First-principles data

Task: estimate the MACE-MPA-0 (machine-learned potential) result for HfSiO4 (P21).
Answer: formation enthalpy -3.17 eV atom⁻¹
In experiments on HfSiO4 (I41/amd), the formation enthalpy is -2050 kJ/mol (powder, 298 K, drop solution calorimetry).

Q: What does PBEsol give for CsLuF4 (R-3m, No. 166)?
A: The formation enthalpy is -3.71 eV atom⁻¹.

Q: What does optB88-vdW give for Cu2ZnSiSe4 (I-4, No. 82)?
A: The formation enthalpy is -0.38 eV atom⁻¹.

Task: estimate the r2SCAN result for Sn2GeSi5 (Pm, No. 6) (remark: doubtful: it includes the strain energy of another functional's geometry).
Answer: formation enthalpy 0.10 eV atom⁻¹

Task: estimate the PBE result for Na2Te (P6_3/mmc, No. 194).
Answer: formation enthalpy -0.86 eV atom⁻¹
In experiments on Na2Te (Fm-3m), the formation enthalpy is -84 kcal/mol (298 K).

Q: What does r2SCAN give for Pd4SiGe (P-6m2, No. 187)?
A: The formation enthalpy is -0.43 eV atom⁻¹.

Task: estimate the PBE result for K5AgSe3 (P-62m, No. 189).
Answer: formation enthalpy -0.86 eV atom⁻¹

Q: What does PET-OMAD-S (machine-learned potential) give for AuAl (Pm-3m, No. 221)?
A: The formation enthalpy is -0.28 eV atom⁻¹.
Experimentally, AuAl (phase not stated) has a formation enthalpy of -18.5 kcal/mol (298 K).